Computed values

r²SCAN gives Pd2In3 (P-3m1) a formation energy of -0.6 eV per atom. In experiments on it, the formation enthalpy is -285 kJ/mol (at 300 K, by direct drop calorimetry).
r²SCAN+D3(BJ) gives SnPtS2Te2 (P2/m) (-1.2% uniaxial strain along [100]) a lowest optical phonon at the zone centre (negative if imaginary) of 81.50 cm⁻¹.